Simulation summary

Calculations on fcc Ar (Fm-3m) (P = 6 GPa) with HSE06+D3 (remark: doubtful) yield a harmonic average of the effective mass of holes over crystal directions of 1.448 m_0.

With optB88-vdW, we obtain for zincblende CdS (F-43m) a harmonic average of the effective mass of holes over crystal directions of 0.255 m_0. When CdS (P63mc) is measured, the hole mass is 0.8 m_e (300 K).

Calculations on InO6Sc3 (Cm) with DFT (r2SCAN) yield a harmonic average of the effective mass of holes over crystal directions of 2.704 m_0.

With DFT (LDA), we obtain for GeHfO3 (Pm-3m) (remark: doubtful) a harmonic average of the effective mass of holes over crystal directions of 1.636 m_0.

With DFT-PBEsol, we obtain for wurtzite BeSe a harmonic average of the effective mass of holes over crystal directions of 0.439 m_0.

With r2SCAN+rVV10, we obtain for C4H9N7 (P21/m) (remark: doubtful) a harmonic average of the effective mass of holes over crystal directions of 7.563 m_0.

Calculations on Al4BaO7 (C2/c) with r2SCAN-L (remark: doubtful) yield a harmonic average of the effective mass of holes over crystal directions of 1.878 m_0.

With DFT-PBEsol, we obtain for CaO10SrTi4 (P1) (-1% (100) biaxial strain) (remark: doubtful) a harmonic average of the effective mass of holes over crystal directions of 3.189 m_0.

With DFT-PBEsol, we obtain for K2CaPbI6 (Fm-3m) (remark: doubtful) a harmonic average of the effective mass of holes over crystal directions of 1.006 m_0.

With GLLB-SC, we obtain for ordered Mg0.5Cd0.5S (P3m1) (-1% (10-10) biaxial strain) a harmonic average of the effective mass of holes over crystal directions of 0.691 m_0.

Calculations on SiTe (Cmc21) (-0.75% uniaxial deformation along [001]) with r2SCAN+rVV10 (remark: doubtful) yield a harmonic average of the effective mass of holes over crystal directions of 0.545 m_0.

Calculations on NbO5V (Cc) (+1% uniaxial deformation along [010]) with DFT (r2SCAN) yield a harmonic average of the effective mass of holes over crystal directions of 2.449 m_0, an energy difference ΔE with respect to the unstrained lattice of 0.466 meV atom⁻¹ and a longitudinal stress in uniaxial tension (+) or compression (−) of 1.576 GPa.

Calculations on HKO3S (P-1) (lattice fixed to that of KHSeO3) with DFT-PBEsol (remark: doubtful) yield a harmonic average of the effective mass of holes over crystal directions of 3.995 m_0.

Calculations on As (R-3m) with HSE06+D3(BJ) yield a harmonic average of the effective mass of holes over crystal directions of 1.032 m_0. In the lab, As (orthorhombic black-phosphorus type, Cmce) shows a hole mass of 0.4 m_e (along c, 90 K, NanoARPES).

With DFT (r2SCAN), we obtain for ordered Sn0.5Ge0.5Se (Pmn21) ([100] axis strained by +1%, remaining dimensions unchanged) a harmonic average of the effective mass of holes over crystal directions of 0.287 m_0.

Calculations on GaIn4N6Y (P3) with DFT-PBEsol yield a harmonic average of the effective mass of holes over crystal directions of 2.144 m_0.

With HLE16, we obtain for CdS4Sb2 (R-3m) a harmonic average of the effective mass of holes over crystal directions of 1.544 m_0.

Calculations on H8SiSr2 (C2/m) with DFT-PBEsol yield a harmonic average of the effective mass of holes over crystal directions of 2.000 m_0.

Calculations on beta-Br3CsPb ([001] axis strained by -3%, remaining dimensions unchanged) with DFT (LDA) yield a harmonic average of the effective mass of holes over crystal directions of 0.198 m_0. In experiments on unstrained Br3CsPb (Pnma), the hole mass is 0.26 m_e (angle-resolved photoelectron spectroscopy).

With DFT (LDA), we obtain for C3H12AlN (R3m) (+1.2% (11-20) biaxial strain) (remark: doubtful) a harmonic average of the effective mass of holes over crystal directions of 3.090 m_0.

With DFT-PBEsol, we obtain for cubic BaO3Zr (Pm-3m) (-3% (110) biaxial strain) a harmonic average of the effective mass of holes over crystal directions of 1.226 m_0, an energy difference ΔE with respect to the unstrained lattice of 28.41 meV atom⁻¹ and an avg. in-plane stress (+ = tension) of -10.91 GPa.

Calculations on AlAsSeZn (R3m) with BEEF-vdW yield a harmonic average of the effective mass of holes over crystal directions of 0.239 m_0.

Calculations on O3PbZr (R-3c) (+3% shear, axes [1-100] and [0001]) with WC yield a harmonic average of the effective mass of holes over crystal directions of 0.783 m_0.

Calculations on NaLi2Rh3S6 (R-3) (+1.6% uniaxial strain along [0001], other dimensions held) with DFT-PBEsol yield a harmonic average of the effective mass of holes over crystal directions of 1.273 m_0, an energy difference ΔE with respect to the unstrained lattice of 1.133 meV atom⁻¹ and a longitudinal stress in uniaxial tension (+) or compression (−) of 1.381 GPa.

Calculations on ZnCdSe4 (P21/c) with SCAN+rVV10 yield a harmonic average of the effective mass of holes over crystal directions of 0.393 m_0.

With DFT-PBEsol, we obtain for O3PbTi (Amm2) a harmonic average of the effective mass of holes over crystal directions of 0.455 m_0.

With DFT-PBEsol, we obtain for AgBaMnNaO8V2 (P3m1) (remark: doubtful) a harmonic average of the effective mass of holes over crystal directions of 4.530 m_0.

Calculations on Ba2OTe (P4/nmm) with DFT-PBEsol yield a harmonic average of the effective mass of holes over crystal directions of 0.669 m_0 and a median photon energy of the optical transitions of 5.130 eV.

With AM05, we obtain for AgK5O2Po (P4/mmm) a harmonic average of the effective mass of holes over crystal directions of 1.609 m_0.

Calculations on Cd2HgS2Se (Imm2) with GLLB-SC yield a harmonic average of the effective mass of holes over crystal directions of 0.235 m_0.

Calculations on Fr4AgBr3 (Cmmm) with DFT (r2SCAN) (remark: doubtful) yield a harmonic average of the effective mass of holes over crystal directions of 1.664 m_0.

With DFT-PBEsol, we obtain for BrCl3CuGa (P1) (remark: doubtful) a harmonic average of the effective mass of holes over crystal directions of 3.139 m_0 and a ν_H of 0.183.